Calculated properties

- trigonal NaIrS2 (#164): PET-OMat-S (machine-learned potential) volume 18.4 Å³/atom
- α′-Ag3In (#221): PET-MAD-S 1.6 (machine-learned potential) volume 18.4 Å³/atom; vs experimental value: volume = 17.79 Å³/atom (diffraction)
- tetragonal ordered Mg0.4Cd0.2Zn0.4Se (#119): DFT-r2SCAN volume 25.3 Å³/atom
- trigonal NiAuAl2 (#156): OFR2 volume 14.6 Å³/atom
- BaZrAs2O8 (P-3m1): DFT-PBEsol volume 16.2 Å³/atom
- monoclinic YNbO4 (#13), +2.4% uniaxial strain along [100]: DFT-PBEsol volume 12.1 Å³/atom; vs experimental value: unstrained YNbO4 (C2/c): volume = 12.36 Å³/atom (diffraction)
- cubic MgHfZn2 (#225): DFT (LDA) volume 16.2 Å³/atom
- YScIn2N4 (C2/m), +1.2% biaxial strain in the (001) plane: DFT-PBEsol volume 12.8 Å³/atom
- rhombohedral SrSc2SnO6 (#146), at 4 GPa: DFT-PBEsol volume 12.4 Å³/atom
- monoclinic Sn5GeSi3C (#8), -4.5% biaxial strain in the (001) plane: SOGGA volume 23.1 Å³/atom
- tetragonal Fe8Co2AlSn (#139): PET-OMat-S (machine-learned potential) volume 12.2 Å³/atom
- tetragonal HfZr2VN4 (#139): DFT-r2SCAN (remark: not the ground state) volume 11.4 Å³/atom
- monoclinic ordered W0.5Mo0.5Ge0.5Si1.5 (#8): DFT-PBEsol volume 13.7 Å³/atom
- LaGa (P21/m): DFT (LDA) volume 26.0 Å³/atom
- tetragonal AgAlSiS4 (#82), +1% biaxial strain in the (001) plane: N12 volume 21.7 Å³/atom
- orthorhombic Rb2PdTeSe (#44): DFT (LDA) volume 30.0 Å³/atom
- trigonal CaCo2O6 (#162), +1.5% uniaxial strain along [11-20]: PET-OMat-S (machine-learned potential) volume 11.6 Å³/atom
- tetragonal Au5Cu (#123): r²SCAN+rVV10 volume 16.3 Å³/atom
- cubic TiPdNiAl (#216): DFT (LDA) volume 13.3 Å³/atom
- hexagonal MoN (#194), +1.2% biaxial strain in the (11-20) plane: r²SCAN+SOC volume 10.2 Å³/atom; vs experimental value: unstrained MoN (P63mc): volume = 10.01 Å³/atom (diffraction)
- rhombohedral ordered Ca0.5Sr0.5S0.5Te0.5 (#160): PET-MAD-S 1.6 (machine-learned potential) volume 29.8 Å³/atom
- rhombohedral ordered In0.2Ga0.8Sb0.4As0.6 (#160): DFT-PBEsol volume 26.1 Å³/atom
- rhombohedral PdAlO2 (#166): optB88-vdW volume 10.7 Å³/atom
- tetragonal LuBiV2O8 (#82): DFT-HSE06 volume 12.0 Å³/atom
- rhombohedral Ag2TlPBr6 (#148): MACE-MPA-0 (machine-learned potential) volume 33.3 Å³/atom
- monoclinic ordered In0.25Ga0.75As0.5Sb0.25P0.25 (#6): SG4 volume 24.7 Å³/atom
- cubic Sr2Si (Fm-3m): DFT-r2SCAN volume 37.0 Å³/atom; vs experimental value: Sr2Si (Pnma): volume = 33.35 Å³/atom (diffraction)
- TlMgGaI2Br4 (C2): DFT-PBEsol volume 33.3 Å³/atom
- tetragonal KTlTe2 (#140): DFT-r2SCAN volume 35.7 Å³/atom
- BeSiAs2 (Pna21): DFT-r2SCAN volume 18.9 Å³/atom
- tetragonal MgYIn2O (#123): MACE-MPA-0 (machine-learned potential) volume 23.1 Å³/atom
- tetragonal LiCu2BiS4 (#121), -0.75% biaxial strain in the (001) plane: DFT-HSE06 volume 20.9 Å³/atom